Computed values

r²SCAN run on BiMg2O2(PO4) (space group Cmcm) finished: net spin moment = 0.00 μB per atom
r²SCAN run on SrZnSb2 (space group Pnma, #62) finished: B_0 = 40 GPa
the study of a defect (r2SCAN+rVV10, along one configuration coordinate) run on Mg3HgTe4 (space group P-43m, #215), sodium dopant on a mercury site (Na_Hg) finished: full width at half maximum of the defect emission at 300 K = 0.31 eV, Huang-Rhys factor of the defect = 13.4
r²SCAN run on TiVC (space group I-42d, #122), (310) slab finished: E_surf = 2.69 J/m^2
DD-r2SCANH with spin-orbit coupling run on BeCdSn2P4 (space group I-4, #82) finished: calculated band-gap energy = 1.61 eV
r²SCAN run on Lu2Rh9B6 (space group P6/mmm, #191), (10-11) slab finished: E_surf = 2.14 J/m^2
r²SCAN run on MnFe4Al3 (space group P4/mmm, #123) (remark: the magnetic order is undecided) finished: net spin moment = 0.48 μB per atom
r2SCAN+rVV10 run on Ca6ZrSe8 (space group Fm-3m, #225) finished: density ρ = 3.98 g/cm^3, decomposition energy (negative if stable) = 12 meV atom⁻¹, atomisation energy per atom = 4.90 eV atom⁻¹
r²SCAN run on SrCd2Cl6 (space group Pbcn) finished: net spin moment = 0.00 μB per atom
r2SCAN+rVV10 run on Bi24PdSb7S48 (space group P1, #1) (remark: the magnetic order is undecided) finished: largest site-resolved magnetic moment = 0.35 μB, J_s = 0.01 T, energy gain of the FM state over the most stable alternative spin configuration = 0.0 meV per magnetic atom
r²SCAN run on Ta4BeB3 (space group Amm2), (001) surface finished: E_surf = 3.88 J/m^2
HSE run on Ag2ZnIn2S5 (space group Cm, #8) finished: calculated band-gap energy = 1.26 eV
r2SCANh run on Y16Zn7PdS32 (space group P-43m) finished: calculated band-gap energy = 0.83 eV
r²SCAN run on Zr3Ni3C (space group Fd-3m, #227) finished: B_0 = 176 GPa
r²SCAN run on V15SbSi8O56 (space group R3, #146) finished: calculated band-gap energy = 2.80 eV
the study of doping limits (r2SCAN+rVV10, against HSE06's band edges) run on Cu2CdGeTe3Se (space group Cm, #8) finished: n-type Fermi-level pinning position below the conduction band edge = 0.20 eV, p-type pinning energy relative to the VBM = -0.16 eV
r2SCAN+rVV10 run on CdZnSe2 (space group R3m) finished: particle flatness (Wulff model) = 1, average surface energy of the equilibrium crystal shape = 0.471 J/m^2
r2SCAN+rVV10 run on ZnTi6N4 (space group Cmcm, #63) finished: net spin moment = 0.00 μB per atom
HSE06 with spin-orbit coupling where it matters, averaged at 300 K, over all directions run on CdAlSbSe (space group R3m, #160) finished: ⟨m_h*⟩ (HSE06) = 0.28 m_e
HSE run on Al2CS (space group P-3m1, #164) finished: calculated smallest direct band-gap energy E_g,dir = 4.04 eV
r²SCAN run on ZrTa2C2 (space group Immm), (010) surface (remark: on (010), with the saddle 0.10 eV below the gas) finished: energy barrier for dissociating gaseous H2 on the surface (r²SCAN) = 0 eV
r²SCAN run on Y8MnNi8Bi7 (space group F-43m), (112) surface finished: E_surf = 1.34 J/m^2
an estimate of Ce³⁺'s light (PBEsol ΔSCF and a learned potential's force constants) run on sodalite-type Sr4Al6O12S finished: predicted Stokes shift ΔS of the Ce³⁺ activator = 0.09 eV, estimated FWHM of each of the two Ce³⁺ emission bands at 300 K = 122 meV
BEEF-vdW, on RPBE's structures run on Hf4NbN4 (space group I4/m, #87), (001) slab finished: BEEF-vdW oxygen adsorption energy E_ads = -2.51 eV
r²SCAN run on CaAl2O4 (space group P21/m) finished: density ρ = 3.63 g/cm^3, decomposition energy (negative if stable) = -11 meV atom⁻¹, atomisation energy per atom = 6.27 eV atom⁻¹ [experiment: CaAl2O4 (orthorhombic): density = 2.98 g/cm³ (single crystal)]
r²SCAN run on Ra3V4O13 (space group C2/c) finished: net spin moment = 0.00 μB per atom
the study of a defect (r2SCAN+rVV10, against HSE06's band edges) run on Cd8Te7Se (space group F-43m, #216), bromine in an interstitial position (Br_i) finished: ΔE_f of the defect at midgap under optimal growth conditions for its formation = 2.07 eV, formation energy of the interstitial with the Fermi level at midgap, referenced to the pure element = 0.99 eV
r²SCAN run on Hf3Pd3Al2 (space group P63/mcm), (11-20) surface finished: E_vac − E_F = 4.06 eV
r2SCAN+rVV10 run on Pb7Bi4Se13 (space group C2/m, #12) finished: density ρ = 7.87 g/cm^3, decomposition energy (negative if stable) = 6 meV atom⁻¹, atomisation energy per atom = 3.36 eV atom⁻¹ [experiment: density = 8.06 g/cm³ (monoclinic, single crystal, 100 K, X-ray density)]
r²SCAN run on CaScPd2 (space group P4/mmm, #123), (111) slab finished: E_surf = 1.09 J/m^2
r2SCAN+rVV10 run on MgZn3Te4 (space group Pmn21) finished: net spin moment = 0.00 μB per atom
HSE run on gadolinium fluoride sulfate (space group P21/c, #14) finished: calculated band-gap energy = 7.40 eV